compound	space group	case	method	remark	result	observed
tetragonal NiHf2(310) surface	I4/mcm	spin-unpolarized	DFT-r2SCAN	-	surface energy per unit area 2.08 J/m²	-
rhombohedral Nb2Zr2C3As	R-3m	-	DFT-r2SCAN	-	density ρ 7.27 g/cc; energy relative to competing phases 42 meV/atom; atomisation energy per atom 7.12 eV atom⁻¹; Fermi-level density of states 0.27 per eV per atom	-
monoclinic Th2SrBaRb4O8	C2/m	-	DFT-r2SCAN	-	bulk modulus 65 GPa	-
tetragonal BiSr4Se2I(100) surface	I4/mmm	-	DFT-r2SCAN	-	ionization potential (IP) 3.70 eV	-
hexagonal PtRu3Mo6N2	P-6m2	-	DFT-r2SCAN	-	net spin moment 0.00 μB per atom	-
Y8ThC2N4F6	Cm	-	DFT-r2SCAN	-	density ρ 6.08 g/cc; energy relative to competing phases 32 meV/atom; atomisation energy per atom 6.30 eV atom⁻¹; Fermi-level density of states 0.15 per eV per atom	-
tetragonal BiRu4Zr3	P4/mmm	-	r2SCAN+rVV10	-	ΔEf -0.42 eV atom⁻¹	-
rhombohedral BeSO4	R-3	-	r2SCAN+rVV10	-	E_exf per unit area 12.9 meV/Å^2; exfoliation energy without dispersion correction 1.9 meV/Å^2	-
In17TaSb6S36	Pm	-	HSEsol	-	computed Eg^SOC 0.57 eV; density ρ 4.86 g/cc; energy relative to competing phases 60 meV/atom	-
tetragonal Mo6RaO12(100) surface	I4/m	-	DFT-r2SCAN	on (100), next to Mo and O	energy of dissociatively adsorbed H2 with adjacent fragments, using the r²SCAN functional -0.79 eV	-
orthorhombic Al4Ac	Imma	-	r2SCAN, from the Fermi surface	-	average plasma frequency 4.40 eV	-
monoclinic Cs3P7	Cm	-	DFT-r2SCAN	-	ΔEf -0.52 eV atom⁻¹	-
orthorhombic AgSbS2	Pnma	-	r2SCAN+D4	-	cell volume per atom 23.4 Å^3/atom	AgSbS2 (C2/c): volume 23.17 Å³/atom (diffraction)
orthorhombic AlBa2PS2	Pnma	-	DFT-HSE06	-	computed electronic band gap 1.87 eV	-
tetragonal Ti3CaSiN2(001) surface	P4/nmm	-	DFT-r2SCAN	-	work function φ 2.55 eV	-
monoclinic RuY2O6	P2_1/c	neutral ruthenium vacancy (VRu), under ruthenium-rich conditions	DFT-r2SCAN	-	defect formation enthalpy ΔHf 7.13 eV	-
tetragonal BeAgNaSiS4	I-4	-	PBE0	-	computed electronic band gap 4.66 eV	-
tetragonal ordered Mg0.75Zn0.25Te(110) surface	I-42m	against: water	HSE06, as a correction to r2SCAN+rVV10	-	IP (HSE06) 6.19 eV; electron affinity χ calculated with HSE06 3.21 eV	-
FeB-type HfSi(210) surface	Pnma	-	DFT-r2SCAN	-	r2SCAN molecular adsorption energy of CH4 -0.22 eV	-
tetragonal Al2Ge2TeO10	P4_2/mnm	-	r2SCAN+rVV10	-	electron effective mass for density of states calculations 0.39 mₑ; hole density-of-states effective mass 1.48 mₑ; minimum energy separation to the next conduction band for states near the CBM 0.53 eV; electron effective mass in the lightest direction 0.40 mₑ; m*e along the heaviest axis 0.41 mₑ; energy of the lowest opposite-spin conduction state above the conduction band minimum 0.00 eV	-
monoclinic SnBiSe3	P2_1/m	-	r2SCAN+rVV10	-	bulk modulus 37 GPa	-
monoclinic TiMgO3(112) surface	P2_1/c	-	DFT-r2SCAN	-	ionization potential (IP) 7.23 eV	-
trigonal PtBiTe	P3m1	-	DFT-r2SCAN	-	cell volume per atom 26.6 Å^3/atom	-
KBaGd2ONI4	C2/m	-	r2SCAN+rVV10	-	net spin moment 0.00 μB per atom	-